When ilmenite-type O3SnTi in R-3 is calculated with r2SCAN+rVV10, the K_0 is 44 GPa. When it is measured, the bulk modulus is 23 GPa (synchrotron powder diffraction in a diamond anvil cell to 19 GPa). We ran r2SCAN+U on LuCuO3 (lutetium copper oxide) in Pnma and found that its K_0 is 152 GPa. We ran r²SCAN on Ca3Zn4Ga7 in Immm and found that its K_0 is 61 GPa. We ran r2SCAN+rVV10 on NaC (sodium carbide) in Immm and found that its K_0 is 36 GPa. We ran r²SCAN on TlBiO3 (thallium bismuth oxide) in Pna21 and found that its K_0 is 75 GPa. When antiperovskite InNNi3 is calculated with r²SCAN, the K_0 is 203 GPa. We ran r2SCAN+D4 on H2LiO4V in P21 and found that its K_0 is 34 GPa. When GaGe4InN8Na2 in Pc is calculated with r2SCAN+rVV10, the K_0 is 157 GPa. When CdGeIn2N4 in I-42m is calculated with r2SCAN+rVV10, the K_0 is 154 GPa. We ran r²SCAN on BaKNb4O9Ta in P4mm and found that its K_0 is 200 GPa. We ran r²SCAN on Zn23Be2S24 (zinc beryllium sulfide) in P1 and found that its K_0 is 71 GPa. We ran r²SCAN on MgHfZr4N6 (magnesium hafnium zirconium nitride) in R-3m and found that its K_0 is 233 GPa. We ran r²SCAN on K2La(NO3)5·2H2O in Fdd2 and found that its K_0 is 22 GPa. When CCdO3 in Cmcm is calculated with r²SCAN, the K_0 is 100 GPa. In the lab, CCdO3 (R-3c) shows a bulk modulus of 97 GPa. We ran r2SCAN+D4 on PaPo2 in P-3m1 and found that its K_0 is 19 GPa. We ran r²SCAN on K3NaFe2O8 (potassium sodium iron oxide) in C2/c and found that its K_0 is 35 GPa. We ran r²SCAN on intermetallic Pt2ZnAl in P4/mmm and found that its K_0 is 198 GPa. When BaLa2OSSn in P4/nmm is calculated with r2SCAN+rVV10, the K_0 is 60 GPa. When V5O8(PO4)3 in P4/n is calculated with r²SCAN, the K_0 is 42 GPa. We ran r²SCAN on Hf3Sn7O20 in Cmmm and found that its K_0 is 212 GPa. We ran r²SCAN on Hf2V3Si (hafnium vanadium silicide) in P63/mmc and found that its K_0 is 129 GPa. We ran r2SCAN+rVV10 on AsCs4Se4 in P-1 and found that its K_0 is 14 GPa. We ran r²SCAN on Ge5O14Tl8 in R-3c and found that its K_0 is 31 GPa. When intermetallic Ta3W2Au2 in I4/mmm is calculated with r²SCAN, the K_0 is 234 GPa. We ran r2SCAN+rVV10 on Be4N2O in Fd-3m and found that its K_0 is 209 GPa. When Y2FeSbO7 in Imma is calculated with r2SCAN+U, the K_0 is 188 GPa. When Y4Mg3Si2 in P2/m is calculated with r²SCAN, the K_0 is 52 GPa. We ran r2SCAN+U on Ba3HgMn2O24S6 in P312 and found that its K_0 is 33 GPa. When intermetallic Tb6ScMg22 in R3m is calculated with r²SCAN, the K_0 is 43 GPa. When Hf6Pd16Ge7 (hafnium palladium germanide) in Fm-3m is calculated with DFT-LDA, the K_0 is 200 GPa. When CaV3O7 (calcium vanadium oxide) in Pnma is calculated with r2SCAN+U, the K_0 is 59 GPa. When FeCoAs (iron cobalt arsenide) in F-43m is calculated with r²SCAN, the K_0 is 167 GPa.